1. B2 CoGa, +0.8% uniaxial strain along [111]: DFT-PBE lowest optical phonon frequency at Γ (imaginary shown as negative) 219.5 cm-1
2. CoFe$_2$Ni (Pmmm), +2% biaxial strain in the (001) plane, other dimensions held: DFT (LDA) (remark: doubtful) E$_{strained}$ − E$_{unstrained}$ 13.53 meV/atom
3. B$_6$NSb$_5$ (P3m1): DFT (LDA) mean atomic volume 16 Å³ per atom
4. MoNb$_2$Se$_8$V (Pm): revTPSS (remark: doubtful: it includes the strain energy of another functional's geometry) formation energy per atom -0.5 eV atom⁻¹
5. quartz-type GeO$_2$, +1.2% biaxial strain in the (0001) plane: PET-MAD-S 1.6+D3(BJ) (machine-learned potential) E$_{strained}$ − E$_{unstrained}$ 0.853 meV/atom, average in-plane stress (tensile positive) 0.832 GPa
6. Cs2Pb2Cl3Br3 (P-4m2), -1% biaxial strain in the (001) plane: DFT-PBEsol out-of-plane strain ε$_⊥$ for the (001) orientation 0.320 %
7. F$_4$GaTl (I$\bar{4}$m2): DFT-PBE conduction-band effective mass 0.60 m0
8. Cd$_6$S$_2$SeTe$_3$ (Cm): DFT (LDA) a 16.08 Å, lattice constant b 4.341 Å, unit-cell parameter c 10.30 Å, mass per unit volume 5.756 g cm⁻³, mean NN distance 2.594 Å, lattice parameter β (conventional cell) 105.6 °
9. GaO$_4$Sb (P3$_1$21): DFT (LDA) conduction-band effective mass 0.32 m0
10. S$_4$SiSn$_2$ (P2$_1$/c), +3% uniaxial strain along [010]: rev-vdW-DF2 first-shell Sn bond distance (max.) 2.832 Å, mean ε$_{trans}$ -0.803 %
11. K$_2$Se$_5$Sn$_2$ (C2/c), at 3 GPa: DFT (LDA) mean atomic volume 26 Å³ per atom
12. ordered In$_{0.6}$Al$_{0.4}$As$_{0.4}$Sb$_{0.6}$ (R3m): PET-OMAD-S (machine-learned potential) G$_{Hill}$ 22.32 GPa, Hill Young's modulus E$_H$ 58.17 GPa, elastic tensor component C$_{11}$ 78.57 GPa, elastic tensor component C$_{12}$ 32.92 GPa, elastic tensor component C$_{13}$ 31.29 GPa, elastic tensor component C$_{33}$ 96.66 GPa
13. CoFePt (C2/m), +3% biaxial strain in the (100) plane: DFT-PBEsol mean atomic volume 13 Å³ per atom
14. CGe$_3$ (P3m1): DFT (LDA) (remark: without LO-TO splitting) highest optical phonon frequency at Γ 675 cm-1
15. ordered Sc$_{0.4}$In$_{0.4}$Al$_{0.2}$N (I4mm), +1.6% uniaxial strain along [001]: PET-OMat-S (machine-learned potential) mean atomic volume 12 Å³ per atom
16. KLaO$_2$ (P6$_3$/mmc): DFT-PBEsol formation energy per atom -2.5 eV atom⁻¹
17. ordered ZrS$_{1.25}$Se$_{0.75}$, ultrathin sheet, +3.2% biaxial strain in its plane: DFT-r2SCAN calculated direct band gap 1.415 eV
18. O$_4$SiTi (P2), +4.5% shear strain between [100] and [001]: B3LYP calculated direct band gap 6.047 eV
19. C$_3$HfTi$_2$ (C2/m): SevenNet-l3i5 (machine-learned potential) bulk modulus B 237 GPa
20. LaHfNO2 (I212121): DFT-r2SCAN mean atomic volume 14 Å³ per atom
21. ordered Sc$_{0.6}$Ga$_{0.4}$N (I4/mmm), on the lattice of Sc3In2N5: LAK calculated VBM–CBM gap 1.0 eV
22. CdTe (P6$_3$/mmc): DFT-PBEsol elastic tensor component C$_{13}$ 43.57 GPa, elastic tensor component C$_{33}$ 91.64 GPa, elastic tensor component C$_{44}$ 9.11 GPa
23. Ti3C2Si (P63/mmc): DFT-PBEsol a 3.042 Å, unit-cell parameter c 17.58 Å, mass per unit volume 4.612 g cm⁻³, mean NN distance 2.190 Å [measured: a = 3.06, c = 17.69 Å, density = 4.52 g/cm³ (theoretical density from lattice parameters)]
24. rock-salt InN (Fm-3m), +1.5% biaxial strain in the (001) plane, other dimensions held: SevenNet-0 (machine-learned potential) (remark: without LO-TO splitting) highest optical phonon frequency at Γ 274 cm-1 [measured: InN (F-43m): highest zone-centre phonon = 457 cm⁻¹ (film, Raman scattering)]
25. Al$_2$AsN (P4/mmm), -4.5% uniaxial strain along [100]: DFT-r2SCAN (remark: without LO-TO splitting) highest optical phonon frequency at Γ 473 cm-1
26. LiNbO$_3$ (C2/m), +0.8% uniaxial strain along [100]: DFT-PBEsol first-shell Li bond distance (max.) 2.087 Å, mean ε$_{trans}$ -0.132 %
27. Cr3Si-type AlMo$_3$, +2.4% biaxial strain in the (001) plane, other dimensions held: PET-OMAD-S (machine-learned potential) E$_{strained}$ − E$_{unstrained}$ 28.14 meV/atom, average in-plane stress (tensile positive) 11.93 GPa
28. RbMn2O3 (R-3m): PBE+U net magnetization 1.3 μ_B/atom
29. Ge$_2$Sb$_2$Te$_5$ (Cm), +1.5% uniaxial strain along [001]: DFT-r2SCAN calculated VBM–CBM gap 0.0 eV [measured: unstrained Ge2Sb2Te5 (amorphous): optical gap = 0.7 eV (approximate)]
30. antifluorite Li$_2$Te, +0.75% uniaxial strain along [001]: PET-MAD-S 1.6 (machine-learned potential) lowest optical phonon frequency at Γ (imaginary shown as negative) 245.7 cm-1
31. ordered In$_{0.75}$Ga$_{0.25}$N (P3m1): GFN1-xTB (tight binding) mean atomic volume 16 Å³ per atom
32. GeSSe, ultrathin sheet: optB88-vdW (remark: doubtful) IP 5.9 eV